Simulation summary

crystal	symmetry	system	method	remark	result	experimental value
α-titanium	-	-	PBEsol	-	volume per atom 17 Å3/atom	volume 17.66 Å³/atom (diffraction)
NaCu2AsSe4	P-42m	-	r2SCAN	-	589 nm reflectivity 35.06 %; real refractive index (589 nm) 2.215; optical extinction coefficient at a wavelength of 589 nm 1.819; real refractive index (193 nm) 1.714; optical extinction coefficient at a wavelength of 193 nm 1.579	-
monoclinic Ca3MgMo4O16	C2	+3% shear strain between [001] and [010]	PBEsol	doubtful	average electron effective mass 7.85 m0	-
rhombohedral KSmO2	R-3m	+1.5% uniaxial strain along [11-20]	PBEsol	-	volume per atom 17 Å3/atom	-
weberite-type Ag2Te2O7	-	+0.75% biaxial strain in the (001) plane	PBEsol	-	volume per atom 13 Å3/atom	-
monoclinic MoTiTe4	P2/m	on the lattice of HfTiTe4	vdW-DF-cx	-	net magnetization 0.3 Bohr magnetons per atom	-
Lu6Ga2N	Fm-3m	-	LDA	-	density of states within about 0.2 eV of the Fermi energy 0.792 states/eV per atom	-
tetragonal MnIrCoAl	P4/nmm	+2.4% uniaxial strain along [001]	PBEsol	-	mean transverse strain ε_trans -0.874 %	-
W5MoN6	P3m1	-	PBEsol	-	lowest ω_opt(Γ) (< 0 if imaginary) 32.79 cm⁻¹	-
tetragonal MnNi2Al	P4/mmm	-	PET-OMat-S (machine-learned potential)	-	lowest ω_opt(Γ) (< 0 if imaginary) 176.2 cm⁻¹	-
tetragonal Mg4LaGa3	P4/mmm	-	PBEsol	-	elastic constant C33 99.69 GPa; elastic constant C44 39.79 GPa; Voigt-Reuss-Hill Poisson ratio ν_VRH 0.226; v_L (polycrystal) 4.923 km s⁻¹; transverse sound velocity v_t of the polycrystalline aggregate 2.928 km s⁻¹; Debye temperature Θ_D from the average sound velocity 343.7 K	-
Fe5B2Si	I4/mcm	-	PBEsol+DMFT	-	largest paramagnetic-state d-shell local moment at long times 1.139 μB; maximum equal-time d-shell moment 2.028 μB; mass enhancement m*/m 2.595	-
tetragonal Mn3Fe3Pt2Ni2	P4mm	at 6 GPa	PBEsol	-	density of states within about 0.2 eV of the Fermi energy 0.861 states/eV per atom; spin polarisation near the Fermi level -7.91 %; largest on-site spin moment 3.413 μB	-
MgHg2S3	Cm	-	PBEsol	doubtful: it relaxed to a cell whose proportions differ from the given one's by over 8%	bulk modulus B 59 GPa	-
hexagonal BaHfSe3	P6_3/mmc	on the lattice of BaTiSe3	LDA	doubtful	density of states within about 0.2 eV of the Fermi energy 0.248 states/eV per atom	-
tetragonal Ag4NpO5	I4/m	-	BEEF-vdW	-	bulk modulus B 68 GPa	-